Within BLYP, the Cd2PCl (11-20) surface (R3m) (10.8 Å thick film) (remark: doubtful: it includes the strain energy of another functional's geometry) is found to have a surface energy per unit area of 0.12 J m-2.
Within PBEsol0, TiSiO4 (C2) is found to have a theoretical widest band gap in the vicinity of the Fermi level of 5.958 eV and a theoretical gap between the highest occupied and lowest unoccupied levels of 5.958 eV.
Within DFT-PBEsol, SrPbNb2O6 (Fm-3m) (remark: doubtful: the cell and its end members may not have kept one structure) is found to have a mixing enthalpy with respect to Pm-3m PbNbO3 and Pm-3m SrNbO3 of 0.233 meV per atom.
In2AlP2As (Cm) was studied in HSE06@PBE, where its theoretical band gap Eg equals 1.39 eV.
Cu2NiSn (Pmmn) was studied in DFT-PBEsol, where its theoretical band gap Eg equals 0.00 eV.
Within DFT-PBE, the YGaAlN3 (100) surface (P21) (10.2 Å thick film) is found to have a surface energy per unit area of 1.57 J m-2.
Within DFT-PBE, the point defect V(N)⁰ (next to 1 Ge and 2 Hf) in GeHf5N8 (I-4) (supercell of 28 atoms) is found to have a mean outward NN displacement Δr around the defect of -0.088 angstrom and a maximum host-atom displacement of 0.225 angstrom.
Within PET-OMat-S (machine-learned potential), the point defect S(P) in In4N3P (P-43m) (1 out of 4) is found to have an energy of substitution of -1.18 eV.
ZrPtSi2 (Pmn21) was studied in DFT (r2SCAN), where its electronic density of states near the Fermi level (within about 0.4 eV) equals 0.307 states/eV per atom.
Within DFT-PBEsol, the (001) surface of Ta2NbC3 (Immm) (9.5 Å film) is found to have an electronic density of states near the Fermi level (within about 0.2 eV) of 0.400 states/eV per atom.
Within DFT-PBEsol, the point defect Zr(Ti) (site 1 of 2) in Ti3TaSi8 (Cm) (1 out of 6) is found to have a cell parameter a of 7.074 angstrom, a unit cell dimension b of 7.165 angstrom, a c-axis length of 7.027 angstrom, a doped-site bond distance d_avg, averaged over the 10 nearest neighbours of 2.730 angstrom and a volume change per atom of 1.977 %.
Within HSE06@PBE, rock-salt CaSe (Fm-3m) is found to have a theoretical band gap Eg of 3.07 eV. In the lab, it shows a band gap of 3.85 eV.
rock-salt SnTe (Fm-3m) was studied in vdW-DF, where its bulk elastic modulus equals 35 GPa. Experiment gives SnTe (Fm-3m) a bulk modulus of 42 GPa (rock-salt).
PtCu3 (C2/m) was studied in DFT (LDA), where its electronic density of states near the Fermi level (within about 0.2 eV) equals 0.358 states/eV per atom and its avg. Fermi velocity vF equals 6.771 10⁵ m/s.
Within DFT (LDA), the point defect O(N) in Ti2NCl (P-6m2) (1 out of 9) is found to have an electronic density of states near the Fermi level (within about 0.4 eV) of 0.582 states/eV per atom.
Within DFT-PBEsol, orthorhombic CaCl2 (Pnnm) (remark: doubtful: the cell's symmetry or starting geometry may have kept it from a lower structure) is found to have an average volume per atom of 27.7 Å³ per atom. Experiment gives CaCl2 (Pnnm) a volume of 28.09 Å³/atom (diffraction).
Within RPBE, MgCd3SSe3 (R3m) is found to have a CBM effective mass of 0.13 m0.
the ordered KBr0.5I0.5 (110) surface (P4/mmm) (5.9 Å thick film) was studied in WC, where its CBM depth below vacuum equals 1.22 eV.
the VNbO4 (110) surface (I41md) (4.7 Å thick film) was studied in hybrid DFT (HSE06), where its theoretical band gap Eg equals 2.77 eV.
Within DFT-PBEsol, the Cd3ZnS2Se2 (010) surface (Cm) (4.1 Å thick film) is found to have a surface energy per unit area of 0.31 J m-2.
Within SevenNet-l3i5 (machine-learned potential), the point defect V(Nb)⁰ in Nb2AlC MAX phase (supercell size: 32 atoms, reference: pure elements) is found to have a formation energy E_f of 3.70 eV.
Within LAK, the point defect V(Mg)⁰ in MgO (Fm-3m) (supercell of 54 atoms) is found to have a total spin moment per cell of 2 μ_B and a largest atomic spin magnetic moment of 0.192 μ_B.
Within DFT (r2SCAN), the C49-TiSi2 (001) surface (8.8 Å thick film) is found to have an electronic density of states near the Fermi level (within about 0.2 eV) of 0.303 states/eV per atom.
Within DFT (r2SCAN), the TiO2-II (100) surface (Pbcn) (6.8 Å thick film) is found to have a CBM depth below vacuum of 5.17 eV. Experiment gives TiO2 (phase not stated) an electron affinity of 4 eV.
Within PET-MAD-S 1.6 (machine-learned potential), the MnP-type MoAs (001) surface (Pnma) (9.7 Å thick film) is found to have a surface energy per unit area of 1.99 J m-2.
W2MoReS8 (Pmm2) was studied in rev-vdW-DF2, where its average volume per atom equals 17.9 Å³ per atom.
Within LAK, the point defect V(O)⁰ (next to 1 Ir and 2 Ru) in WRu2IrO8 (Cmmm) (supercell size: 24 atoms, reference: pure elements) (remark: doubtful: it includes the strain energy of another functional's geometry) is found to have a formation energy E_f of 3.32 eV.
Within HSE06@PBE, the (100) surface of SiGe (Pmma) (4.0 Å film, hydrogen-capped) is found to have a CBM depth below vacuum of 2.59 eV.
Within hybrid DFT (HSE06), a sheet of BiSbTe3 (R3m) (2-layer slab) is found to have a theoretical band gap Eg of 0.70 eV.
In2Ga3PAs4 (R3m) was studied in DFT-PBEsol, where its formation energy from the elements equals -0.25 eV atom⁻¹.
Within SevenNet-0 (machine-learned potential), Al3GaP3As (Cm) is found to have an average volume per atom of 21.5 Å³ per atom.
Within DFT (LDA), a sheet of HfSn2Se6 (C2/m) (thickness 1 layer) is found to have an IP of 6.03 eV.